Crystal  Symmetry  System  Functional  Remark  Result  experimental value
YRh  P63/mmc  -  rev-vdW-DF2  doubtful: it includes the strain energy of another functional's geometry  E_f -0.76 eV/atom  YRh (Pm-3m): formation enthalpy = -152.2 kJ/mol, or -0.7887 eV/atom (powder, direct synthesis calorimetry at 1473 K)
L12 Ni3Ge  -  -  LAK  -  volume per atom 11.6 A^3/atom  -
A-type gadolinium oxide  -  -  DSH  -  largest local magnetic moment (spin contribution) 6.927 μ_B  -
MnPtNi6  #123  1:1 superlattice  PBEsol+DMFT  -  maximum long-time d-shell magnetic moment in the paramagnetic phase 3.430 μ_B; maximum short-time (τ = 0) d-shell moment 3.613 μ_B  -